At the HSE12 level, the (001) orthorhombic CdPb2S3 surface in No. 63 (film thickness 11.7 Å) shows an electron affinity of 2.90 eV.

According to DFT-PBEsol, substitutional Pt on the Rh site (PtRh) in rhombohedral InZnRhSr in No. 160 (1 out of 8) has a density of states within about 0.4 eV of the Fermi level of 0.558 states/eV per atom.

At the DFT-PBEsol level, the (010) monoclinic Ga2Ni4La3 surface in No. 12 (film thickness 4.2 Å) shows a surface energy of 1.24 J/m2.

According to DFT-r2SCAN, a neutral Fe vacancy (VFe) in rhombohedral Ni4PtFe3 in No. 166 (32 atoms per supercell) has a density of states within about 0.4 eV of the Fermi level of 0.741 states/eV per atom, a spin polarisation near the Fermi level of -64.32 %, a net spin moment of the cell of 46.62 μB and a largest spin moment on one atom of 3.151 μB.

According to SevenNet-0 (machine-learned potential), a neutral Ag vacancy (VAg) (site 1 of 6) in monoclinic Al5Ag6 in No. 8 (supercell of 33 atoms, under aluminum-rich conditions) has a formation energy of 0.33 eV.

At the r²SCAN+SOC level, neutral Mg on the Y site (MgY) in trigonal ZnCuIrY3Mg3 in No. 143 (27 atoms per supercell) shows a density of states within about 0.4 eV of the Fermi level of 0.676 states/eV per atom.

According to DFT-r2SCAN, the (10-10) surface of YCu3Ga2 in P63/mmc (3.5 Å film) has a density of states within about 0.2 eV of the Fermi level of 0.504 states/eV per atom.

According to DFT-PBEsol, Ta substituting for V in VW2Si6 in I4/mmm (1 in 4) has a substitution energy of 0.23 eV.

At the PET-OMat-S (machine-learned potential) level, a neutral C vacancy (VC) (next to 2 Hf and 4 Ti) in orthorhombic Hf2Ti3C2N3 in No. 44 (50-atom supercell, referenced to the pure elements) shows a formation energy of 1.39 eV.

At the DFT-PBEsol level, substitutional Zr on the Ba site (ZrBa) in rock-salt BaO in No. 225 (1 out of 16) shows a substitution energy of -0.38 eV.

At the DFT-PBEsol level, substitutional Sn on the Pb site (SnPb) in rutile PbO2 (1 out of 8) shows a substitution energy of -2.42 eV.

At the DFT-PBEsol level, the (010) orthorhombic VTi2Si3 surface in No. 38 (film thickness 3.7 Å) shows a work function of 4.61 eV.

At the PET-OMat-S (machine-learned potential) level, orthorhombic WNbTaSi6 in No. 42 shows a volume of 14.4 Å³/atom.

According to DFT (LDA), a neutral Te vacancy (Vac_Te) (site 4 of 8) in trigonal VMo2WTe8 in No. 156 (36-atom supercell, referenced to the pure elements) (remark: doubtful: it includes the strain energy of another functional's geometry) has a formation energy of 2.32 eV.

At the DFT-r2SCAN level, a neutral Te vacancy (site 5 of 8) in MgCd5Hg2Te8 in Pm (32-atom cell) shows a density of states within about 0.4 eV of the Fermi level of 0.120 states/eV per atom.

At the DFT-r2SCAN level, a neutral As vacancy (VAs) (next to 3 Al and 1 In) in rhombohedral AlInAsSb in No. 160 (32-atom supercell, referenced to the pure elements) shows a formation energy of 3.53 eV.

According to rVV10, a free-standing 2D crystal of monoclinic BiSbSeTe2 in No. 8 (1L) has a formation energy of -0.16 eV/atom.

At the DFT-PBEsol level, Fe substituting for P in CuPN2 in I-42d (1 in 8) (remark: doubtful) shows a substitution energy of 1.88 eV.

According to DFT-HSE06, substitutional O on the N site (ON) in tetragonal ZnRuBa2N in No. 123 (1 out of 6) has a density of states within about 0.4 eV of the Fermi level of 0.446 states/eV per atom.

At the DFT-PBEsol level, cubic CuFeHf2 in No. 225 shows a density of states within about 0.2 eV of the Fermi level of 0.715 states/eV per atom, a mean Fermi velocity of 3.452 10⁵ m/s, a spin polarisation near the Fermi level of 14.33 %, a shear modulus (Hill average) of 51.36 GPa, a Young's modulus (Hill average) of 139.2 GPa and an elastic constant C11 of 217.1 GPa.

According to vdW-DF2, triclinic Pt5Se7STe2 in No. 2 (closely spaced dopants) (remark: doubtful: it includes the strain energy of another functional's geometry) has an interaction energy of the pair (negative for attraction) of -0.007 eV.

According to DFT-HSE06, the (100) surface of HfSn2GeO8 in Cmmm (9.9 Å film) has an ionization potential of 7.97 eV.

According to DFT-PBEsol, a neutral La-on-Zn antisite (site 2 of 3) in La2RhAu3Zn4 in P-4m2 (30-atom cell) has a density of states within about 0.4 eV of the Fermi level of 0.624 states/eV per atom.

According to PET-OMat-S (machine-learned potential), the (010) wurtzite-stannite ZnAg2SiS4 surface (film thickness 13.8 Å) has a surface energy of 0.16 J/m2.

When HfSi (Pnma) is measured, a = 6.889, b = 3.772, c = 5.223 Å (diffraction, on the paper's own axes) and the density is 10.27 g/cm³ (FeB type). According to DFT-r2SCAN, FeB-type HfSi in Pnma has a lattice constant a of 6.864 Å, a lattice constant b of 3.769 Å, a lattice constant c of 5.221 Å, a density of 10.16 g/cm³, a mean distance to the nearest neighbour of 2.575 Å and a shortest distance between two atoms of 2.451 Å.

According to DFT-PBEsol, cubic Ni4TiHf3Si4 in No. 215 has a formation energy of -0.84 eV/atom.

At the DFT-PBEsol level, Zn substituting for Cd (site 2 of 3) in Cd5HgO6 in C2/m (1 in 15) (remark: doubtful: the average over energy may be far from the value at the Fermi level itself, and can even change the other way) shows a density of states within about 0.4 eV of the Fermi level of 0.284 states/eV per atom.

At the r²SCAN+SOC level, a neutral La vacancy (site 4 of 4) in MgLa9Sn2 in P4/mmm (24-atom cell, from the pure elements) (remark: doubtful: it includes the strain energy of another functional's geometry) shows a formation energy of 1.22 eV.

At the EAM (force field) level, FeCoNi2 in Pm (remark: doubtful: it relaxed to a cell whose proportions differ from the given one's by over 8%) shows a volume of 11.1 Å³/atom.

According to DFT-PBEsol, the (001) surface of Ta4NbC4 in I4/m (6.7 Å film) has a surface energy of 2.08 J/m2.

According to DFT-r2SCAN, substitutional Ru on the Ta site (RuTa) (6-fold site) in AlTa4C3 MAX phase (3.12% Ru-doped) has a density of states within about 0.4 eV of the Fermi level of 0.304 states/eV per atom.

According to DFT-HSE06, a slab model of the (100) surface of Sn2ZnPdSr (thickness ≈ 9 Å, indices referred to the ordered cell, Ni substituted for the outermost Pd) has a density of states within about 0.2 eV of the Fermi level of 0.398 states/eV per atom.